compound & symmetry & case & theory & result & observed \\
\hline
BF7S & No. 36 & - & r²SCAN+rVV10 & bulk elastic modulus 12 GPa & - \\
Cr3Si4 & No. 139 & - & r2SCAN meta-GGA & density ρ 5.49 g cm⁻³; energy above the lowest-energy combination of other phases 64 meV/atom; atomization energy per atom 4.35 eV atom⁻¹; DOS at EF 0.36 per eV per atom & - \\
Al2Sb4SnZn & No. 121 & - & r2SCAN meta-GGA & density ρ 4.94 g cm⁻³; energy above the lowest-energy combination of other phases 4 meV/atom; atomization energy per atom 2.95 eV atom⁻¹ & - \\
MgO4W & No. 2 & - & r²SCANh & calculated energy gap 4.3 eV & MgO4W (wolframite, monoclinic, P2/c): band gap = 4.06 eV \\
Ru2ZrGe & Fm-3m & - & r²SCAN+rVV10 & formation energy from the elements -0.7 eV atom⁻¹ & - \\
PdScO2 & R-3m & - & DFT (PBEsol) & bulk elastic modulus 158 GPa & - \\
AlMgY & No. 194 & gap: HSE06, wavelength: 365, period: 100, width: 30, height: 150 & PBEsol, with independent particles & refractive index n of the film at 365 nm 2.27; Im(ñ) of the film at 365 nm 3.28 & - \\
L10 FeNi & - & - & r2SCAN meta-GGA & formation energy from the elements -0.1 eV atom⁻¹ & - \\